{"formula": "Hg6Si2O7", "case": "freestanding sheet", "xc": "PBEsol", "EA [eV]": 3.57}
{"formula": "hexagonal VBaSe3", "xc": "PBE", "mean atomic volume [Å^3/atom]": 25.5, "measured": "volume = 24.87 Å³/atom (diffraction)"}
{"formula": "alpha-sodium metaaluminate", "case": "+1.2% biaxial strain in the (0001) plane, indexed on the ordered cell", "xc": "HSE03", "calculated maximum bandgap in the neighbourhood of the Fermi energy [eV]": 5.967, "calculated gap between the highest occupied and lowest unoccupied levels [eV]": 5.967}
{"formula": "SrLaGaO4 (strontium lanthanum gallate)", "sg": "Imm2", "case": "neutral Sr vacancy (V_Sr), -1.5% biaxial (100) strain, 35-atom supercell, elemental reference states", "xc": "PET-OMat-S (machine-learned potential)", "E_form [eV]": 7.55}
{"formula": "Hf3ZrO8", "sg": "Amm2", "case": "neutral Hf vacancy (site 1 of 2), 24-atom cell", "xc": "PBEsol", "total magnetic moment per cell [μB]": 4, "maximum atom-resolved spin moment [μB]": 0.611}
{"formula": "V2ZrO6H2", "sg": "P-3m1", "case": "freestanding sheet, 2-layer slab", "xc": "PBEsol", "EA [eV]": 5.19}
{"formula": "SnPbO2", "sg": "P4/nmm", "case": "freestanding sheet, 3-layer slab", "xc": "PBE+D3(BJ)", "mean nearest-neighbour (NN) spacing [Å]": 2.277, "mean interlayer d-spacing [Å]": 4.947}
{"formula": "ZrGeO4", "sg": "I41/a", "case": "Ti substituting for Ge, 1 in 4", "xc": "PBEsol0", "calculated maximum bandgap in the neighbourhood of the Fermi energy [eV]": 5.911, "calculated gap between the highest occupied and lowest unoccupied levels [eV]": 5.911}